Simulation summary

formula & symmetry & case & functional & remark & result & expt. \\
\hline
In₃P₂As & C222, orthorhombic & - & PET-OMAD-S (machine-learned potential) & - & volume 26 Å³ per atom & - \\
Au3Zn2 & I4/mmm & - & DFT (PBEsol) & - & density of states within about 0.2 eV of the Fermi level 0.251 states/eV per atom & - \\
Au₂Ta & P6₃/mmc, hexagonal & - & hybrid DFT (HSE06) & - & volume 18 Å³ per atom & - \\
Zn₂YGe & P4/mmm, tetragonal & +2.4% equibiaxial strain in (001), other strain components zero & r2SCAN+rVV10 & - & theoretical band gap 0.0 eV & - \\
zinc-blende CdTe & F4̄3m, cubic & +4.5% shear, axes [001] and [110] & DFT (r2SCAN) & without LO-TO splitting & top optical phonon 137 cm⁻¹ & unstrained CdTe (F-43m): highest zone-centre phonon = 141 cm⁻¹ (Raman scattering) \\
rock-salt CsF & Fm-3m & +1.6% uniaxial strain along [001], other dimensions held & DFT-LDA & - & theoretical band gap 5.0 eV & unstrained CsF (Fm-3m): band gap = 9.9 eV \\
GaTi₄SiN₂ & P6̄m2, hexagonal & - & DFT (PBEsol) & - & resistivity at 300 K 23 μΩ cm & - \\
Sc₄PS₄ & I4/m, tetragonal & - & DFT (r2SCAN) & - & energy of formation -2.1 eV per atom & - \\
HgBeGeSe₄ & I4̄, tetragonal & - & HISS & - & bulk modulus 47 GPa & - \\
Zn₂Pb₃Se₅ & R3m, rhombohedral & - & r2SCAN+rVV10+SOC & - & energy of formation -0.6 eV per atom & - \\
Mg2CdZnSe2S2 & C2 & - & DFT-LDA & - & theoretical smallest direct gap 1.726 eV & - \\
Cu₂MgCa₃ & P4/mmm, tetragonal & +1% equibiaxial strain in (100), other strain components zero & DFT (r2SCAN) & - & density of states within about 0.2 eV of the Fermi level 0.793 states/eV per atom & - \\
Hg3ZnSe4 & Amm2 & at 2 GPa & vdW-DF3-opt2 & - & volume 27 Å³ per atom & - \\
white tin (Sn) & - & under uniaxial strain of -1.2% in the [100] direction & HSE12s & - & theoretical band gap 0.0 eV & unstrained Sn (I41/amd): band gap = 0 eV (a metal, no gap) \\
Mg₄Ba₂Se₅S & C2, monoclinic & - & PET-OMat-S (machine-learned potential) & - & shear modulus (Hill average) 23.89 GPa; Young's modulus (Hill average) 60.95 GPa; highest zone-centre vibration of the computed cell 285.4 cm⁻¹; energy of mixing from BaMg2S3 and BaMg2Se3 in the Immm structure 0.607 meV/atom; Poisson's ratio (Hill average) 0.276; longitudinal speed of sound in a polycrystal 4.298 km/s & - \\
Ni₄Pt₄Fe & I4/mmm, tetragonal & - & DFT (PBEsol) & - & bulk modulus 248 GPa & - \\